{"compound": "wurtzite gallium phosphide", "method": "DFT-LDA", "frequency of the lowest Γ-point optical mode (negative values denote imaginary frequencies) [cm-1]": 75.84}
{"compound": "Ga₂PSb", "space_group": "#115", "method": "GGA-PBE", "volume [Å^3/atom]": 25.2}
{"compound": "Cu₃Ir₃V₂", "space_group": "#115", "system": "at 15 GPa", "method": "GGA-PBEsol", "unit-cell edge length a [Å]": 3.614, "unit-cell parameter c [Å]": 7.446, "mass density [g/cm3]": 14.84, "mean NN distance [Å]": 2.545, "shortest center-to-vertex distance in the V coordination polyhedron [Å]": 2.533, "longest center-to-vertex distance in the V coordination polyhedron [Å]": 2.657}
{"compound": "TiSn3S8", "space_group": "R-3m", "system": "+1% uniaxial strain along [11-20]", "method": "DFT-LDA", "energy relative to the unstrained structure [meV atom⁻¹]": 0.444, "axial stress under uniaxial loading (tensile positive) [GPa]": 0.656}
{"compound": "In₂Sc₅N₇", "space_group": "#12", "system": "(010) biaxial strain, ε = +0.8%", "method": "SevenNet-0 (machine-learned potential)", "volume [Å^3/atom]": 12.0}
{"compound": "cotunnite-type SrH2", "space_group": "Pnma", "method": "optB88-vdW", "directional harmonic mean hole mass ⟨1/mh*⟩⁻¹ [m₀]": 3.495}
{"compound": "PTeSbSe₂", "system": "2D sheet", "method": "HSE", "remark": "doubtful: the step to a band edge, which was taken from another method's bands, may not hold here", "computed E_gap [eV]": 0.43}
{"compound": "Ga₃InTe₄", "space_group": "#156", "method": "DFT-LDA", "remark": "doubtful: the gap is so narrow that the bands may be inverted", "me* [m₀]": 0.06}
{"compound": "LuTaO₄ (lutetium tantalate)", "space_group": "#13", "method": "GGA-PBE", "volume [Å^3/atom]": 12.7, "experiment": "volume = 11.92 Å³/atom (diffraction)"}
{"compound": "Al₂CuCo₂Ni", "space_group": "#115", "method": "EAM (force field)", "volume [Å^3/atom]": 15.4}
{"compound": "SnPbTa₆", "space_group": "#200", "method": "GGA-PBE", "electronic density of states near the Fermi level (within about 0.2 eV) [states/eV per atom]": 1.123}
{"compound": "GeSi₉", "space_group": "#119", "method": "PW91", "directional harmonic mean hole mass ⟨1/mh*⟩⁻¹ [m₀]": 0.195}
{"compound": "Al₅In₂PAs₆", "space_group": "#8", "system": "shear strain of +5.4% between the [100] and [010] directions", "method": "PET-OMAD-S+D3(BJ) (machine-learned potential)", "energy relative to the unstrained structure [meV atom⁻¹]": 5.329, "shearing stress [GPa]": 1.379}
{"compound": "SnPbTl₂ICl₅", "space_group": "#47", "method": "GGA-PBE", "volume [Å^3/atom]": 38.5}
{"compound": "PtNiSi2", "space_group": "Pmn21", "system": "-0.5% uniaxial strain along [010]", "method": "LAK", "electronic density of states near the Fermi level (within about 0.2 eV) [states/eV per atom]": 0.247}
{"compound": "ScAlO₃ (scandium aluminate)", "space_group": "#8", "method": "MACE-MPA-0+D3(BJ) (machine-learned potential)", "remark": "without LO-TO splitting", "maximum zone-center phonon frequency (no LO-TO splitting) [cm-1]": 803}
{"compound": "L12 Ni3Mn", "space_group": "Pm-3m", "method": "GGA-PBEsol", "compression modulus [GPa]": 203}
{"compound": "MnPBr", "space_group": "#29", "system": "ferromagnetic (001) planes stacked antiferromagnetically", "method": "HSEsol", "magnetization M [Bohr magnetons per atom]": 0.00}
{"compound": "cubic ReO3", "space_group": "Pm-3m", "system": "+1% biaxial strain in the (110) plane", "method": "PET-OMat-S (machine-learned potential)", "volume [Å^3/atom]": 13.8, "experiment": "unstrained ReO3 (Pm-3m): volume = 13.02 Å³/atom (diffraction)"}
{"compound": "zinc blende mercury selenide", "system": "fixed CdSe cell", "method": "MACE-MPA-0 (machine-learned potential)", "remark": "without LO-TO splitting", "maximum zone-center phonon frequency (no LO-TO splitting) [cm-1]": 111, "experiment": "unstrained HgSe (F-43m): highest zone-centre phonon = 133 cm⁻¹ (90 K, Raman scattering)"}
{"compound": "LaScO₃ (lanthanum scandate)", "space_group": "#156", "system": "at 3 GPa", "method": "GGA-PBEsol", "unit-cell edge length a [Å]": 3.663, "unit-cell parameter c [Å]": 5.698, "mass density [g/cm3]": 5.814, "mean NN distance [Å]": 2.172, "shortest center-to-vertex distance in the La coordination polyhedron [Å]": 2.315, "longest center-to-vertex distance in the La coordination polyhedron [Å]": 2.685, "experiment": "LaScO3 (perovskite, Pnma) at ambient pressure: density = 5.786 g/cm³ (from unit-cell volume)"}
{"compound": "NaSi₂N₃", "space_group": "#36", "system": "uniaxially strained by -2.4% along [010]", "method": "GGA-PBEsol", "longest center-to-vertex distance in the Si coordination polyhedron [Å]": 1.765, "average transverse strain [%]": 0.564}
{"compound": "GaAlN2", "space_group": "P3m1", "method": "GLLB-SC", "computed E_gap [eV]": 4.19}
{"compound": "tetragonal bismuth ferrite", "method": "rev-vdW-DF2", "remark": "doubtful", "directional harmonic mean hole mass ⟨1/mh*⟩⁻¹ [m₀]": 1.947}
{"compound": "NiPtCo₆", "space_group": "#187", "system": "uniaxially strained by -1% along [112̄0]", "method": "GGA-PBEsol", "volume [Å^3/atom]": 11.0}
{"compound": "W5Mo2C7", "space_group": "Cm", "system": "+3.6% uniaxial strain along [001]", "method": "GGA-PBE", "volume [Å^3/atom]": 10.7}
{"compound": "Cu₅Ag₂Co", "space_group": "#156", "method": "r²SCAN", "magnetization M [Bohr magnetons per atom]": 0.24}
{"compound": "Al₂LuScO₆", "space_group": "#51", "method": "SevenNet-0 (machine-learned potential)", "ΔEf [eV atom⁻¹]": -3.29}
{"compound": "SnSiO₄", "space_group": "#65", "system": "fixed SnGeO₄ cell", "method": "r²SCAN", "mean NN distance [Å]": 1.890, "mean bond length between the Si site and its 6 nearest neighbours [Å]": 1.880}
{"compound": "LiMg14BiO16", "space_group": "P4/mmm", "system": "-1% biaxial strain in the (001) plane", "method": "GGA-PBEsol", "out-of-plane strain normal to (001) [%]": 0.665}
{"compound": "WNbS₃Se", "space_group": "#156", "system": "(0001) biaxial strain, ε = -1.2%", "method": "PBE+D3(BJ)", "remark": "doubtful: the average over energy may be far from the value at the Fermi level itself, and can even change the other way", "electronic density of states near the Fermi level (within about 0.2 eV) [states/eV per atom]": 0.443}
{"compound": "GeSb₂S₄", "space_group": "#160", "method": "r²SCAN+rVV10", "computed direct gap Eg,dir [eV]": 0.244}